Simulation summary

## WTaSe2Te2 (P-6m2)
rev-vdW-DF2 results
cell volume per atom: 23.8 Å³/atom

## RbCaBr2I (Pmma), +2.4% uniaxial strain along [001]
DFT (LDA) results
remark: doubtful
directional harmonic mean hole mass ⟨1/mh*⟩⁻¹: 0.998 mₑ

## manganese telluride (P63/mmc), at 6 GPa
DFT-PBE results
Fermi velocity averaged over the Fermi surface: 2.703 10⁵ m/s
highest spin magnetic moment among all atomic sites: 3.131 μ_B
measured: MnTe (P63/mmc): ordered moment 4.62 μB (for Mn, at 2 K, by neutron diffraction, on a single crystal)

## 2H-tungsten ditelluride
HSE06@PBE results
theoretical VBM–CBM gap: 1.21 eV
measured: WTe2 (1T' monolayer, Pmn21): band gap 0.06 eV (monolayer, film, doped, ARPES)

## zinc-blende CdS (F-43m)
HSE06@PBE results
theoretical direct band gap: 1.903 eV
measured: band gap 2.48 eV (cubic)

## MoAg (Cmmm), +1.2% uniaxial strain along [100]
DFT (LDA) results
mean density of states in a window of roughly ±0.2 eV centred on EF: 0.662 states/eV per atom
Fermi velocity averaged over the Fermi surface: 5.886 10⁵ m/s

## 4H-strontium manganite
DFT-PBEsol results
remark: not the ground state
formation energy per atom: -2.39 eV per atom

## Y2TaNbO8 (Immm)
MACE-MPA-0 (machine-learned potential) results
formation energy per atom: -3.23 eV per atom

## AuInSn3 (Cc), +1% biaxial strain in the (100) plane
DFT-PBE results
mean density of states in a window of roughly ±0.2 eV centred on EF: 0.449 states/eV per atom
direction-averaged in-plane stress σip (positive for tension): 0.454 GPa

## Ag3CuIn8 (C222), -2.4% uniaxial strain along [100]
DFT-PBEsol results
mean density of states in a window of roughly ±0.4 eV centred on EF: 0.371 states/eV per atom

## ZnInAlO4 (R3m)
DFT (r2SCAN) results
theoretical VBM–CBM gap: 2.41 eV

## SnSSe, isolated sheet, +1.5% biaxial strain in its plane
PBE+SOC results
remark: doubtful
directional harmonic mean hole mass ⟨1/mh*⟩⁻¹: 0.344 mₑ

## Sr2HfTiO6 (Amm2)
DFT-PBEsol results
remark: without LO-TO splitting
highest optical phonon frequency at Γ: 781 cm-1

## c-sodium thioantimonate, at 1 GPa
DFT (r2SCAN) results
theoretical VBM–CBM gap: 2.39 eV

## Mo2S3Se, sheet, +1.5% uniaxial strain along a shortest lattice vector
SCAN results
theoretical VBM–CBM gap: 1.50 eV

## rock-salt magnesium oxide
PET-MAD-S 1.6 (machine-learned potential) results
polycrystalline shear modulus in the Voigt-Reuss-Hill approximation: 137.0 GPa
modulus of elasticity (Hill average): 320.9 GPa
elastic stiffness constant C11: 310.5 GPa
elastic stiffness constant C12: 88.61 GPa
elastic stiffness constant C44: 157.8 GPa
Poisson's ratio (Hill): 0.171
measured: shear modulus 130.8 GPa (periclase, single crystal, 298 K, Hill average from single-crystal moduli), Young's modulus 320 GPa (cubic), C11 297.08 GPa (single crystal, 298 K), C12 99.6 GPa (rocksalt (cubic periclase), single crystal, 300 K, Brillouin light scattering), C44 155 GPa (rocksalt (cubic periclase), single crystal, 300 K, Brillouin light scattering), Poisson's ratio 0.18 (295 K, Voigt-Reuss-Hill average of measured elastic constants)

## TaNbS8 (P422)
PET-MAD-S 1.6 (machine-learned potential) results
bulk modulus K: 66 GPa

## cubic double perovskite Sr2GaSbO6
DFT-PBEsol results
Poisson's ratio (Hill): 0.252
polycrystalline longitudinal elastic wave velocity vl: 6.837 km/s
isotropic aggregate VS: 3.938 km/s
Debye temperature (elastic): 564.8 K

## SiGe (P63mc), on the lattice of SiSn
DFT-PBEsol results
elastic stiffness constant C44: 33.73 GPa
Poisson's ratio (Hill): -0.079
polycrystalline longitudinal elastic wave velocity vl: 4.820 km/s
isotropic aggregate VS: 3.531 km/s
Debye temperature (elastic): 378.4 K

## MoWO5 (I4mm), at 3 GPa
PBE+SOC results
cell volume per atom: 17.5 Å³/atom

## InCrO3 (Pna21)
HSE03 results
net spin moment: 0.60 μ_B/atom

## cubic perovskite cesium cadmium chloride
DFT-PBEsol results
polycrystalline shear modulus in the Voigt-Reuss-Hill approximation: 16.14 GPa
modulus of elasticity (Hill average): 42.06 GPa
Poisson's ratio (Hill): 0.303
polycrystalline longitudinal elastic wave velocity vl: 3.721 km/s
isotropic aggregate VS: 1.978 km/s

## barium hexaboride (Pm-3m)
SevenNet-l3i5 (machine-learned potential) results
lowest zone-center optical phonon frequency (negative if imaginary): 186.8 cm-1

## BaSrSn (Imm2)
DFT-PBE results
mean density of states in a window of roughly ±0.2 eV centred on EF: 1.060 states/eV per atom

## β-tin nitride
DFT (LDA) results
cell volume per atom: 16.2 Å³/atom

## TaNbO5 (Pmc21), +2.4% biaxial strain in the (010) plane, other dimensions held
DFT-PBEsol results
total (electronic + ionic) dielectric constant: 16.1

## Ga5P2As2Sb (Cm), -3% biaxial strain in the (001) plane
HSE06@PBE results
theoretical direct band gap: 1.381 eV

## Nd2CoO4 (I4/mmm)
DFT-PBE results
volumetric mass density: 7.677 g/cc
mean nearest-neighbour distance: 2.100 angstrom
cell length a: 3.770 angstrom
c: 12.53 angstrom
average Co-site bond length (4 nearest neighbors): 1.885 angstrom

## MgZnSe2 (Cm), +2.4% uniaxial strain along [001], other dimensions held
DFT-PBEsol results
CBM effective mass: 0.14 mₑ

## NaLaHf2O6 (I-42m)
SevenNet-l3i5+D3(BJ) (machine-learned potential) results
cell volume per atom: 13.3 Å³/atom

## B1 gadolinium nitride, at 12 GPa
hybrid DFT (HSE06) results
net spin moment: 3.50 μ_B/atom
measured: GdN (Fm-3m) at ambient pressure: saturation moment per atom 3.5 μB

## Mg2OsH6 (Fm-3m)
GW (G0W0 from PBE) results
theoretical VBM–CBM gap: 4.67 eV